Simulation summary

crystal; space group; case; theory; result; measured
Pt7Cu4; P-1; -; r2SCAN; "length of lattice vector a 4.673 Å; b-axis lattice constant 4.717 Å; lattice parameter c 7.167 Å"; -
CaLaAgSe3; P2_1/m; -; HSE06; "length of lattice vector a 8.557 Å; b-axis lattice constant 4.192 Å; lattice parameter c 9.264 Å; mass per unit volume 5.334 g/cm³; average distance from each atom to its closest neighbor 2.846 Å; conventional-cell β 101.1 °"; -
Ga3AlAs4; P3m1; -; r2SCAN; "length of lattice vector a 3.997 Å; lattice parameter c 26.34 Å"; -
Ti5Se4; I4/m; Hf substituting for Ti (7-fold site), 1 in 15; r2SCAN; "length of lattice vector a 9.723 Å; lattice parameter c 3.509 Å; mean distance between the dopant and its 7 nearest neighbours 2.732 Å; volume change per atom 1.245 %"; -
K2NaP; Cmcm; -; PBEsol; "length of lattice vector a 5.189 Å; b-axis lattice constant 8.983 Å; lattice parameter c 10.23 Å; mass per unit volume 1.841 g/cm³; average distance from each atom to its closest neighbor 3.182 Å; average distance between Na and its 3 nearest neighbours 2.995 Å"; -
Nb6CN2; P-31m; -; r2SCAN; "length of lattice vector a 5.341 Å; lattice parameter c 4.975 Å; mass per unit volume 8.072 g/cm³; average distance from each atom to its closest neighbor 2.170 Å; minimum interatomic distance 2.168 Å"; -
V3Al2C; P4132; B substituting for C, 1 in 4; r2SCAN; "length of lattice vector a 6.664 Å; mean distance between the dopant and its 6 nearest neighbours 2.141 Å; volume change per atom 1.109 %"; -
Co2Pd2Ni3; R3m; -; r2SCAN; "length of lattice vector a 2.583 Å; lattice parameter c 43.88 Å; mass per unit volume 9.961 g/cm³; average distance from each atom to its closest neighbor 2.501 Å; minimum interatomic distance 2.457 Å"; -
Pb3CdS2Te2; Pm; Ag dopant on a Cd site (AgCd), 1 in every 4 substituted; r2SCAN; "length of lattice vector a 7.505 Å; b-axis lattice constant 4.334 Å; lattice parameter c 7.501 Å; mean distance between the dopant and its 3 nearest neighbours 2.783 Å; volume change per atom -1.401 %"; -
V3W; P4/mmm; Nb dopant on a W site (Nb_W), 1 in every 8 substituted; r2SCAN; "length of lattice vector a 4.290 Å; lattice parameter c 3.040 Å; mean distance between the dopant and its 8 nearest neighbours 2.654 Å; volume change per atom 0.514 %"; -
Y2MnAsO8; I-4m2; -; HSE06; "length of lattice vector a 7.086 Å; lattice parameter c 6.236 Å; mass per unit volume 4.621 g/cm³; average distance from each atom to its closest neighbor 1.784 Å; minimum interatomic distance 1.673 Å"; -
SiC (silicon carbide); P3m1; Rh dopant on a Si site (RhSi) (site 5 of 5), 1 in every 20 substituted; r2SCAN; "length of lattice vector a 3.090 Å; lattice parameter c 12.65 Å; mean distance between the dopant and its 4 nearest neighbours 2.006 Å; volume change per atom 1.283 %"; -
Y6PdIn2; P-62m; Lu dopant on an Y site (LuY) (14-fold site), 1 in every 18 substituted; r2SCAN; "length of lattice vector a 8.745 Å; lattice parameter c 3.833 Å; mean distance between the dopant and its 2 nearest neighbours 2.805 Å; volume change per atom -0.474 %"; -
ZrSn2S5Se; Cm; Cl dopant on a S site (ClS) (site 2 of 5), 1 in every 15 substituted; r2SCAN+D3(BJ); "length of lattice vector a 13.71 Å; b-axis lattice constant 3.676 Å; lattice parameter c 8.802 Å; mean distance between the dopant and its 3 nearest neighbours 2.762 Å; volume change per atom 0.821 %"; -
In3AlPAs3; Pmm2; -; r2SCAN; "length of lattice vector a 4.191 Å; b-axis lattice constant 4.206 Å; lattice parameter c 11.91 Å; mass per unit volume 4.960 g/cm³; average distance from each atom to its closest neighbor 2.551 Å; average distance between In and its 4 nearest neighbours 2.615 Å"; -
NaC2O2; P2_1/c; K dopant on a Na site (KNa), 1 in every 8 substituted; r2SCAN; "length of lattice vector a 3.539 Å; b-axis lattice constant 6.835 Å; lattice parameter c 10.38 Å; mean distance between the dopant and its 5 nearest neighbours 2.637 Å; volume change per atom 3.684 %"; -
D022 tantalum trialuminide; -; Ti dopant on an Al site (TiAl) (site 1 of 2), x_Ti = 6.67%; r2SCAN; "length of lattice vector a 3.871 Å; lattice parameter c 8.437 Å; mean distance between the dopant and its 12 nearest neighbours 2.834 Å; volume change per atom 1.054 %"; -
Sc6InGa; P4/mmm; Sn dopant on a Ga site (SnGa), 1 in every 4 substituted; r2SCAN; "length of lattice vector a 4.472 Å; lattice parameter c 8.920 Å; mean distance between the dopant and its 12 nearest neighbours 3.166 Å; volume change per atom 1.104 %"; -
Pt5In; P-62m; Co dopant on a Pt site (CoPt) (next to 3 In and 9 Pt), x_Co = 3.33%; r2SCAN; "length of lattice vector a 4.854 Å; lattice parameter c 4.678 Å; mean distance between the dopant and its 12 nearest neighbours 2.778 Å; volume change per atom -0.414 %"; -
ZrMn2Pd9; P4/mmm; Cd dopant on a Pd site (CdPd) (site 4 of 4), 1 in every 18 substituted; PBEsol; "length of lattice vector a 3.901 Å; lattice parameter c 11.80 Å; mean distance between the dopant and its 12 nearest neighbours 2.817 Å; volume change per atom 1.380 %"; -
ZnSiO3 (zinc metasilicate); Pnma; In dopant on a Si site (InSi), x_In = 25%; r2SCAN; "length of lattice vector a 5.032 Å; b-axis lattice constant 7.536 Å; lattice parameter c 4.895 Å; mean distance between the dopant and its 6 nearest neighbours 2.149 Å; volume change per atom 12.15 %"; -
NbSiC2; Pmn21; -; r2SCAN; "length of lattice vector a 3.183 Å; b-axis lattice constant 6.820 Å; lattice parameter c 4.488 Å; mass per unit volume 4.943 g/cm³; average distance from each atom to its closest neighbor 1.938 Å; minimum interatomic distance 1.894 Å"; -
LaRh2GaGe; I4mm; Cu dopant on a Ga site (CuGa), 1 in every 5 substituted; r2SCAN; "length of lattice vector a 4.247 Å; lattice parameter c 10.33 Å; mean distance between the dopant and its 5 nearest neighbours 2.542 Å; volume change per atom -0.788 %"; -
BaMgAu; P4/nmm; -; r2SCAN; "length of lattice vector a 4.463 Å; lattice parameter c 9.254 Å; mass per unit volume 6.462 g/cm³; average distance from each atom to its closest neighbor 3.009 Å; minimum interatomic distance 2.798 Å"; -
Mn2ZnGa; Fm-3m; Fe dopant on a Mn site (FeMn), 1 in every 16 substituted; PBEsol; "length of lattice vector a 5.833 Å; mean distance between the dopant and its 8 nearest neighbours 2.501 Å; volume change per atom -0.330 %"; -
RbNaMg2Bi2; P4mm; Be dopant on a Mg site (BeMg), 1 in every 8 substituted; r2SCAN; "length of lattice vector a 4.766 Å; lattice parameter c 8.783 Å; mean distance between the dopant and its 4 nearest neighbours 2.818 Å; volume change per atom -1.777 %"; -
YbMnSb2; P4/nmm; -; r2SCAN; "length of lattice vector a 4.313 Å; lattice parameter c 10.65 Å"; a = 4.322, c = 10.828 Å (tetragonal HfCuSi2 type, single crystal, 300 K, single-crystal X-ray diffraction)
TiPtSe3Te; P3m1; Rh dopant on a Pt site (RhPt), 1 in every 4 substituted; r2SCAN+D3(BJ); "length of lattice vector a 3.706 Å; lattice parameter c 11.44 Å; mean distance between the dopant and its 6 nearest neighbours 2.548 Å; volume change per atom -1.170 %"; -
4Hb-tantalum disulfide; -; Sb dopant on a S site (SbS) (site 1 of 2), 1 in every 24 substituted; r2SCAN+D3(BJ); "length of lattice vector a 3.345 Å; lattice parameter c 23.83 Å; mean distance between the dopant and its 3 nearest neighbours 2.791 Å; volume change per atom 0.580 %"; -
KVS2O8; C2/m; -; r2SCAN; "length of lattice vector a 8.214 Å; b-axis lattice constant 5.162 Å; lattice parameter c 7.838 Å"; -
IrSn; P-3m1; Sr substituting for Ir, 1 in 18; PBEsol; "length of lattice vector a 3.979 Å; lattice parameter c 5.728 Å; mean distance between the dopant and its 8 nearest neighbours 2.987 Å; volume change per atom 2.264 %"; -
ScPt2Zn2Ga2; R-3m; -; r2SCAN; "length of lattice vector a 4.355 Å; lattice parameter c 20.79 Å; mass per unit volume 10.29 g/cm³; average distance from each atom to its closest neighbor 2.562 Å; minimum interatomic distance 2.517 Å"; -